First-principles data

Compound & Symmetry & Case & Functional & Remark & Result & expt. \\
\hline
ordered Hf$_{0.5}$Ti$_{0.5}$I$_{4}$ & No. 3 & -1% uniaxial strain along [010] & PET-OMat-S+D3(BJ) (machine-learned potential) & - & average volume per atom 38.0 Å^3/atom & - \\
β-tridymite silicon dioxide & No. 194 & -3% uniaxial strain along [1-100] & non-SCC DFTB (tight binding) & - & average volume per atom 16.1 Å^3/atom & unstrained SiO2 (P63/mmc): volume 15.23 Å³/atom (diffraction) \\
copper cadmium titanium telluride (Cu$_{2}$CdTiTe$_{4}$) & No. 121 & -1% uniaxial strain along [110] & DFT-PBEsol & - & E(ε) − E(0) 0.372 meV per atom; tension-positive uniaxial stress -0.408 GPa & - \\
intermetallic RuCuAl$_{2}$ & No. 67 & - & SCAN & - & near-Fermi-level density of states (DOS, window half-width ≈ 0.2 eV) 0.469 states/eV per atom & - \\
Pb$_{2}$Cs$_{2}$Cl$_{3}$Br$_{3}$ & No. 115 & - & HSE06@PBE & - & calculated min. direct gap 2.194 eV & CsPbBr1.5Cl1.5 (alloy, Pnma): band gap 2.72 eV \\
gamma-trisilicon tetranitride & - & - & DFT-PBE & - & static relative permittivity 12.8 & Si3N4 (phase not stated): static permittivity 7.4 \\
InScZnO4 & R3m & +0.8% biaxial strain in the (11-20) plane & DFT-PBEsol & - & calculated min. direct gap 1.732 eV & - \\
Pb$_{5}$S$_{2}$Se$_{2}$Te & No. 38 & - & DFT-PBE & - & formation energy -0.51 eV per atom & - \\
titanium iridium oxide (TiIr$_{3}$O$_{8}$) & No. 12 & +1.2% uniaxial strain along [010] & SevenNet-l3i5 (machine-learned potential) & - & average volume per atom 11.0 Å^3/atom & - \\
cadmium manganese chloride (CdMnCl$_{4}$) & - & two-dimensional structure, -2% uniaxial strain in its plane, at right angles to a shortest lattice vector & hybrid DFT (HSE06) & - & net magnetization 0.83 μB/atom & - \\
ordered PdGe$_{0.25}$Si$_{0.75}$ & No. 6 & - & SevenNet-0 (machine-learned potential) & doubtful: it relaxed to a cell whose proportions differ from the given one's by over 8% & bulk elastic modulus 131 GPa & - \\
Al$_{3}$BSb$_{2}$As$_{2}$ & No. 25 & - & DFT-PBE & - & average volume per atom 24.0 Å^3/atom & - \\
Na$_{2}$H$_{2}$OTe & No. 6 & - & GW (G0W0 from PBEsol) & - & calculated bandgap energy 3.36 eV & - \\
MgZnO2 & Cm & +1% biaxial strain in the (100) plane & DFT-PBEsol & - & electron band mass 0.26 m_e & - \\
VCo3N & Pm-3m & - & DFT-PBE & doubtful & net magnetization 0.95 μB/atom & - \\
barium calcium zirconium oxide (BaCaZr$_{2}$O$_{6}$) & No. 123 & - & DFT-PBEsol & - & calculated min. direct gap 3.495 eV & - \\
lanthanum lutetium oxide & No. 140 & - & DFT-PBEsol & - & formation energy -3.57 eV per atom & - \\
intermetallic CoAg & No. 43 & - & DFT-PBE & - & near-Fermi-level density of states (DOS, window half-width ≈ 0.4 eV) 1.064 states/eV per atom; spin polarization P close to the Fermi level -69.66 %; maximum local spin moment 1.757 Bohr magnetons; energy per atom referenced to the P-6m2 atomic arrangement -20.25 meV per atom & - \\
ordered MoS$_{0.25}$Se$_{1.75}$ & No. 6 & - & DFT (LDA) & - & calculated bandgap energy 0.66 eV & - \\
WMoCdBaO$_{8}$ & No. 82 & - & DFT-PBE & - & electron band mass 0.90 m_e & - \\
hafnium nickel germanide (HfNiGe$_{2}$) & No. 26 & - & DFT (LDA) & - & near-Fermi-level density of states (DOS, window half-width ≈ 0.2 eV) 0.562 states/eV per atom & - \\
ordered In$_{0.25}$Sc$_{0.75}$N & No. 59 & - & DFT (LDA) & - & calculated bandgap energy 1.28 eV & - \\
GeSn$_{2}$N$_{4}$ & No. 11 & - & DFT-PBE & doubtful & harmonic mean of the directional hole effective masses 5.073 m_e & - \\
Ni3Ru2Al3 & Pmm2 & - & PET-OMat-S (machine-learned potential) & - & formation energy -0.40 eV per atom & - \\